First-principles data

Task: estimate the HSE06 hybrid DFT result for LaSF (P-6m2, No. 187).
Answer: calculated least direct gap 2.56 eV and calculated band gap with spin-orbit coupling 2.51 eV
Measurements on LaSF (P4/nmm) find a band gap of 2.71 eV (powder, diffuse reflectance). Measurements on LaSF (tetragonal, PbFCl type, P4/nmm) find an optical gap of 3.0 eV (diffuse reflectance).

Task: estimate the HSE06 hybrid DFT result for Cs2RbIrCl6 (Fm-3m, No. 225).
Answer: calculated least direct gap 3.65 eV, calculated band gap with spin-orbit coupling 3.44 eV and calculated least direct gap with spin-orbit coupling 3.44 eV

Q: What does HSE06 hybrid DFT give for BaLa2In2O7 (P4_2/mnm, No. 136)?
A: The calculated least direct gap is 4.09 eV and the calculated band gap with spin-orbit coupling is 4.09 eV.

Task: estimate the r2SCAN meta-GGA result for Li5BiSi2O8 (C2).
Answer: calculated least direct gap 3.32 eV and calculated band gap with spin-orbit coupling 2.54 eV

Q: What does HSE06 hybrid DFT give for BaNb3O7N (Cm, No. 8)?
A: The calculated least direct gap is 2.52 eV and the calculated band gap with spin-orbit coupling is 2.52 eV.

Task: estimate the HSE06 hybrid DFT result for CrV(P2O7)2 (P1, No. 1).
Answer: calculated least direct gap 1.73 eV

Task: estimate the r2SCAN meta-GGA result for Y6CdSi2S14 (P3, No. 143).
Answer: calculated least direct gap 2.45 eV

Task: estimate the HSE06 hybrid DFT result for Nd4Zr3O12 (P-1, No. 2) (remark: 4f levels left out).
Answer: calculated least direct gap 5.74 eV

Q: What does HSE06 hybrid DFT give for MgNiGeO4 (Imma)?
A: The calculated least direct gap is 4.17 eV.

Task: estimate the r²SCAN+rVV10 result for Cu2NpBr6 (P2_1/c, No. 14).
Answer: calculated least direct gap 1.08 eV and calculated band gap with spin-orbit coupling 1.06 eV

Task: estimate the HSE06 hybrid DFT result for Ba3Hf2O7 (I4/mmm, No. 139).
Answer: calculated least direct gap 5.29 eV, calculated band gap with spin-orbit coupling 5.17 eV and calculated least direct gap with spin-orbit coupling 5.20 eV

Task: estimate the HSE06 hybrid DFT result for Ba3Mn2ZrO9 (P6_3/mmc, No. 194).
Answer: calculated least direct gap 3.89 eV